First-principles data

DFT-PBE predicts that Sr2GaSbO6 [Fm-3m, cubic] (ε_biax = +2% in the (110) plane) has a mean electron effective mass of 0.18 electron masses.

DFT-PBE gives WFeCo2P2 [Pmc2_1, orthorhombic] (ε_biax = -3% in the (001) plane) a volume of 11 Å³ per atom.

PET-OMat-S (machine-learned potential) predicts that ZnGa6SiN8 [P-42m, tetragonal] has a lowest optical phonon at the zone centre (negative if imaginary) of 139.9 cm⁻¹.

DFT-PBE predicts that NiCuAl6 [P-6m2, hexagonal] (using the NiAgAl6 cell parameters) has a density of states within about 0.2 eV of the Fermi level of 0.506 states/eV per atom.

PET-OMAD-S (machine-learned potential) gives Cu3CTe [Pmmm, orthorhombic] (remark: without LO-TO splitting) a highest zone-center phonon frequency of 721 cm⁻¹.

DFT-r2SCAN predicts that W2TaSi3 [Cm, monoclinic] has a mean distance from the Ta site to its 10 nearest neighbours of 2.765 Å.

DFT-PBE gives ferrite (Fe) a density of 8.076 g/cm³, a mean distance to the nearest neighbour of 2.462 Å, a lattice constant a of 2.842 Å and a mean distance from the Fe site to its 8 nearest neighbours of 2.462 Å. When it is measured, the density is 7.88 g/cm³ (native iron, cubic) and a = 2.866 Å (bcc).

DFT (LDA) gives AgF2 [P4_2/mnm, tetragonal] (remark: doubtful: it includes the strain energy of another functional's geometry) an energy relative to the Pbca structure of 15.44 meV/atom.

PET-MAD-S 1.6 (machine-learned potential) predicts that Lu6ZnInC2 [P4/mmm, tetragonal] (remark: without LO-TO splitting) has a highest zone-center phonon frequency of 525 cm⁻¹.

DFT-r2SCAN predicts that Ga5InN6 [R3] has a mean electron effective mass of 0.16 electron masses.

DFT (LDA) predicts that WMo [Cmmm] has a density of states within about 0.2 eV of the Fermi level of 0.550 states/eV per atom and a mean Fermi velocity of 7.618 10⁵ m/s.

DFT-PBE predicts that ordered K0.5Rb0.5MnF3 [Fm-3m, cubic] (ε_biax = +1.5% in the (001) plane) has a volume of 16 Å³ per atom.

DFT (LDA) gives BN [Fmm2] (-2.4% uniaxial strain along [100]) a volume of 9 Å³ per atom. Experimentally, unstrained BN (F-43m) has a volume of 5.91 Å³/atom (diffraction).

DFT-PBE gives Ti4O5 [I4/m, tetragonal] (under 12 GPa) a lattice constant a of 6.512 Å, a lattice constant c of 4.112 Å, a density of 5.170 g/cm³, a mean distance to the nearest neighbour of 2.014 Å, a shortest distance from Ti to its first shell of neighbours of 1.983 Å and a longest distance from Ti to its first shell of neighbours of 2.126 Å. In experiments on TiO1.25 (I4/m) at ambient pressure, a = 6.594 Å (ordered tetragonal superstructure, long annealed at 700 and 400 C).

optB88-vdW predicts that 3R-MoSSe [R3m] (-1% biaxial strain in the (0001) plane) has a volume of 20 Å³ per atom.

PBE+U gives NaRhVO4 [Pnma] a volume of 11 Å³ per atom.

DFT-HSE06 predicts that cubic perovskite PbSnO3 [Pm-3m, cubic] (under 5 GPa) has a calculated smallest direct gap of 4.159 eV. As measured, PbSnO3 (Fd-3m) at ambient pressure has a band gap of 2.8 eV (powder, UV-vis diffuse reflectance).

RPBE gives an ultrathin sheet of ordered Cd0.25Mg0.75O a mean electron effective mass of 0.51 electron masses.

DFT-PBE predicts that Mn2IrPd [P4/mmm, tetragonal] (remark: doubtful) has a density of states within about 0.4 eV of the Fermi level of 0.994 states/eV per atom.

PET-OMAD-S (machine-learned potential) predicts that ZrTiGe2 [P-6m2] has a formation energy of -0.7 eV per atom.

DFT-HSE06 predicts that chalcopyrite ZnSnAs2 has a calculated band gap of 0.7 eV. As measured, it has a band gap of 0.7 eV (polycrystal, thermal gap from Arrhenius slope of high-temperature conductivity).

HSEsol predicts that KLaZr2O6 [Fm-3m, cubic] has a calculated smallest direct gap of 4.190 eV.

DFT-r2SCAN predicts that AuCu3-type ScIn3 [Pm-3m, cubic] has a bulk modulus of 64 GPa.

MACE-MPA-0 (machine-learned potential) gives LiAgSiO3 [Pmm2, orthorhombic] a volume of 13 Å³ per atom.

PET-OMat-S (machine-learned potential) gives MnPt6Ni5 [P4/mmm, tetragonal] (ε_biax = +2% in the (001) plane) a volume of 14 Å³ per atom.

DFT-PBEsol predicts that an ultrathin sheet of GaSbS3 (remark: doubtful) has an electron affinity of 4.5 eV.

MACE-MPA-0+D3(BJ) (machine-learned potential) gives ordered In0.6Al0.4As [Cm, monoclinic] (ε_biax = +3% in the (100) plane) an energy relative to the unstrained cell of 14.93 meV/atom and a mean in-plane stress, positive in tension of 3.001 GPa.

DFT-r2SCAN predicts that Si2N2O [Cmc2_1, orthorhombic] (ε_biax = -3% in the (010) plane) (remark: without LO-TO splitting) has a highest zone-center phonon frequency of 1118 cm⁻¹.

DFT-PBEsol predicts that YF3 [Pm-3m, cubic] (input symmetry: R32, No. 155) has an energy relative to the Pm-3m structure of 0.00 meV/atom.

SevenNet-0 (machine-learned potential) gives SbS [P6_3/mmc, hexagonal] a formation energy of 0.0 eV per atom.

PBE+D3(BJ) gives MgAl2SiO6 [P-3m1] (-3% biaxial strain in the (0001) plane) a calculated band gap of 2.4 eV.

DFT-PBE gives wurtzite CdSe [P6_3mc, hexagonal] (uniaxial strain ε = -0.5% along [0001]) a volume of 30 Å³ per atom. As measured, unstrained CdSe (P63mc) has a volume of 28.05 Å³/atom (diffraction).